Computed values

compound	symmetry	system	measured	theory	remark	result
orthorhombic Hf2ZrTiGe4O16	Pmm2, No. 25	-	-	WC	-	calculated band gap 1.7 eV
rhombohedral Y2Pt6P(10-11) surface	R-3m, No. 166	d_slab = 14.0 Å	-	r2SCAN+SOC	doubtful: it includes the strain energy of another functional's geometry	surface energy 1.5 J/m2
TaVMo8Si6	C2	neutral Si vacancy (next to 8 Mo and 2 Si), 32-atom cell	-	r2SCAN	-	density of states within about 0.4 eV of the Fermi level 0.628 states/eV per atom
tetragonal LaScP(100) surface	I4/mmm, No. 139	d_slab = 8.3 Å	-	r2SCAN	-	work function 3.0 eV
monoclinic SrCuMnSe3(010) surface	P21/m, No. 11	d_slab = 5.9 Å	-	PBEsol	-	density of states within about 0.2 eV of the Fermi level 0.284 states/eV per atom; spin polarisation near the Fermi level 48.87 %; largest spin moment on one atom 3.687 μB
orthorhombic Mg3Zn4O7	Imm2, No. 44	neutral V_Zn center (site 2 of 2), 28-atom supercell, elemental reference states	-	HSE06	doubtful: it includes the strain energy of another functional's geometry	formation energy 6.9 eV
monoclinic In4Al4P5Sb3	Pm, No. 6	neutral P_Sb center (next to 1 Al and 3 In), 64-atom host supercell	-	AM05	-	calculated widest gap near the Fermi level 0.384 eV; calculated gap between filled and empty levels 0.384 eV
monoclinic HfZr2MoC4	C2/m, No. 12	-	-	PET-OMat-S (machine-learned potential)	-	lowest optical phonon at the zone centre (negative if imaginary) 113.8 cm⁻¹
MoSi2-type Au2Al	I4/mmm, No. 139	Cu_Al center, substituted fraction x = 1/9	-	r2SCAN	-	lattice constant a 3.288 Å; mean distance from the doped site to its 14 nearest neighbours 2.922 Å; change in volume per atom -0.531 %
monoclinic La5P4S	C2/m, No. 12	-	-	r2SCAN	-	density of states within about 0.4 eV of the Fermi level 0.231 states/eV per atom
Sn2S3	-	neutral V_Sn center (6-fold site) in a sheet, supercell of 30 atoms, under sulfur-rich conditions	-	PBEsol	-	formation energy 1.5 eV
trigonal Co6Pd	P-3m1, No. 164	Pt_Co center (site 2 of 6), 8.33% Pt substitution	-	PBEsol+DMFT	-	largest lasting moment of a d shell in the paramagnet 1.531 μB; largest instantaneous moment of a d shell 1.891 μB
Ag7In3	C2/m	(100) surface, 21.9 Å film	-	r2SCAN	-	work function 4.2 eV
trigonal Hf3Zr2S8Te2	P-3m1, No. 164	neutral S_Te center, 45-atom host supercell	-	rVV10	-	density of states within about 0.4 eV of the Fermi level 0.235 states/eV per atom
tetragonal Y2Rh3GaGe4	P-4m2, No. 115	In_Ga center, substituted fraction x = 1/4	-	r2SCAN+rVV10+SOC	-	density of states within about 0.4 eV of the Fermi level 0.434 states/eV per atom
monoclinic Ti2Ta2C3(001) surface	C2/m, No. 12	d_slab = 10.4 Å	-	rMS-RPBEl	-	density of states within about 0.2 eV of the Fermi level 0.471 states/eV per atom
RbScS2	R-3m	(11-20) surface, 7.6 Å film	-	PBEsol	-	ionization energy 4.5 eV
ferroelectric RbH2PO4	-	S_O center (next to 1 H and 1 P), substituted fraction x = 1/16	-	SevenNet-l3i5 (machine-learned potential)	-	substitution energy 3.0 eV
trigonal ScAg2InO4(11-20) surface	P-3m1, No. 164	d_slab = 8.1 Å	-	r2SCAN	-	ionization energy 5.0 eV
tetragonal CoPt2	I41/amd, No. 141	-	-	PBEsol+DMFT	-	largest lasting moment of a d shell in the paramagnet 1.638 μB; largest instantaneous moment of a d shell 1.941 μB; mass enhancement of the quasiparticles 3.489
Fe	-	thin film exposing the (0001) face, roughly 8 Å in thickness, outermost Fe sites occupied by In	-	r2SCAN	-	calculated band gap 0.0 eV
trigonal SnP2O6F2	P-3, No. 147	ultrathin sheet, 2L	-	HSE06+D3	-	calculated band gap 6.7 eV
sillimanite (Al2SiO5)	Pnma	H substituting for O (next to 1 Al and 1 Si), 1 in 20	undoped Al2SiO5 (Pnma): band gap = 9.1 eV (single crystal, XPS valence edge plus core-level electron energy loss onset)	HSE06	-	calculated widest gap near the Fermi level 4.377 eV; calculated gap between filled and empty levels 2.131 eV; net spin moment of the cell 1 μB; largest spin moment on one atom 0.125 μB
orthorhombic In3Ga5P5As3	Pmm2, No. 25	neutral V_In center (next to 2 As and 2 P), 32-atom host supercell	-	r2SCAN	-	mean outward shift of the defect site's first shell of neighbours -0.772 Å; largest shift of a host atom 2.526 Å